DFT results

- La2Pd5Ge2 (P4/mmm), neutral Pd-on-La antisite (12-fold site), 36-atom cell: DFT-PBEsol density of states within about 0.4 eV of the Fermi level 0.548 states/eV per atom
- ScZrBi (I4/mmm), point defect Hf_Zr, 1 out of 10: DFT-PBEsol density of states within about 0.4 eV of the Fermi level 0.923 states/eV per atom
- YScPd (P31m): r2SCAN+D3(BJ)-ATM density of states within about 0.4 eV of the Fermi level 1.002 states/eV per atom
- Hf2V3Rh (R-3m), neutral point defect Rh_Hf, 24-atom supercell: DFT-PBEsol density of states within about 0.4 eV of the Fermi level 1.065 states/eV per atom
- HfTiSb (P4/nmm): BLYP density of states within about 0.4 eV of the Fermi level 0.658 states/eV per atom
- TiCu6Al6 (C2/m), neutral point defect C_i, 26-atom supercell: vdW-DF-cx density of states within about 0.4 eV of the Fermi level 0.309 states/eV per atom
- Zr2GaSb3 (P-4m2), W substituting for Zr, 1 in 8: DFT-r2SCAN density of states within about 0.4 eV of the Fermi level 0.334 states/eV per atom
- Ti3Ta3C4Si2 (P-3m1), neutral point defect C_i, 48-atom supercell: r2SCAN-L density of states within about 0.4 eV of the Fermi level 0.334 states/eV per atom
- Ba5Al5Si (P-6m2), neutral point defect V_Ba (16-fold site), 44-atom supercell: DFT-PBEsol density of states within about 0.4 eV of the Fermi level 0.583 states/eV per atom
- Sr4RuFe3O12 (P4/mmm), neutral Ru-on-Fe antisite (site 1 of 3), 40-atom cell: DFT-r2SCAN (remark: doubtful) density of states within about 0.4 eV of the Fermi level 0.175 states/eV per atom, net spin moment of the cell 31.33 μB
- Pd5InGe (P4/mmm), neutral point defect Pd_In, 28-atom supercell: DFT-PBEsol density of states within about 0.4 eV of the Fermi level 0.503 states/eV per atom
- Hf7ZrC3N5 (P3m1), point defect O_N (site 1 of 5), 20% O doping: optB88-vdW density of states within about 0.4 eV of the Fermi level 0.277 states/eV per atom
- CuAu-type NbIr, point defect Lu_Nb, 12.5% Lu doping: DFT-r2SCAN density of states within about 0.4 eV of the Fermi level 0.718 states/eV per atom
- NbRuIr2 (P4/mmm): BEEF-vdW density of states within about 0.4 eV of the Fermi level 0.705 states/eV per atom
- Cr2Ta2C3 (P-1), point defect W_Ta, 1 out of 10: DFT-PBEsol density of states within about 0.4 eV of the Fermi level 0.510 states/eV per atom
- HfWC (P31m), neutral point defect W_Hf, 27-atom supercell: r2SCAN+SOC density of states within about 0.4 eV of the Fermi level 0.360 states/eV per atom
- Na2TcI6 (R-3): DFT-HSE06 (remark: doubtful: the cells may be in different spin or electronic states, so their differences needn't come from the stated change) density of states within about 0.4 eV of the Fermi level 0.584 states/eV per atom
- HfFePd6 (P63/mmc), point defect Au_Pd (site 2 of 2), 1 out of 24: r2SCAN+rVV10 density of states within about 0.4 eV of the Fermi level 0.441 states/eV per atom, spin polarisation near the Fermi level -28.22 %, net spin moment of the cell 17.06 μB, largest spin moment on one atom 3.675 μB
- V3Mo3B4 (C2): DFT-r2SCAN density of states within about 0.4 eV of the Fermi level 0.421 states/eV per atom
- L10 NiFe: DFT-r2SCAN density of states within about 0.4 eV of the Fermi level 0.620 states/eV per atom, spin polarisation near the Fermi level -56.80 %, largest spin moment on one atom 2.951 μB; vs measured: NiFe (alloy, Fm-3m): ordered moment = 2.6 μB (for Fe, neutron diffuse scattering)
- Sc4Ir7Ge6 (Im-3m): DFT (LDA) density of states within about 0.4 eV of the Fermi level 0.413 states/eV per atom
- Zr3GaN (Cmcm), O substituting for N, 1 in 6: DFT-r2SCAN density of states within about 0.4 eV of the Fermi level 0.535 states/eV per atom
- TiW3N4 (Imm2), neutral N interstitial, 32-atom cell: MS-PBEl density of states within about 0.4 eV of the Fermi level 0.335 states/eV per atom
- Mg3ZrIr4 (P4/mmm), neutral point defect V_Mg (site 1 of 3), 32-atom supercell: r2SCAN+SOC density of states within about 0.4 eV of the Fermi level 0.513 states/eV per atom